## Tl4BS3I [Cc, no. 9]
r²SCAN results
theoretical Eg^dir: 2.09 eV

## LiCdBS3 [P1]
G0W0 from r2SCAN (with r2SCAN's spin-orbit coupling added) results
smallest direct bandgap in single-shot GW (G₀W₀) with spin–orbit effects: 4.69 eV
theoretical G₀W₀+SOC gap difference Eg(direct) − Eg(fundamental): 0.32 eV

## TiFeGe [P-62m, no. 189]
r²SCAN results
rms Fermi velocity: 2.14 10⁵ m/s
difference in squared plasma frequency (majority spin minus minority spin): 0.0 eV²

## TlSbO3 [R-3, no. 148]
optB86b-vdW results
crystal density: 6.97 g/cm3
E_hull (compound itself excluded from the hull): -83 meV atom⁻¹

## K2HgTiO4 [Amm2, no. 38]
r²SCAN results
remark: without LO-TO splitting
ω_max(Γ): 736 cm^-1

## InGeTe3 [R-3]
HSE06 results
cell volume per atom: 34 A^3/atom

## InBF4 [P2_13, no. 198]
r²SCAN results
cell volume per atom: 17 A^3/atom
experiment: InBF4 (Pnma): volume = 16.09 Å³/atom (diffraction)

## Ag2HgTeI2 [Cmc21]
HSE06+D3 results
net magnetization: 0.0 μB per atom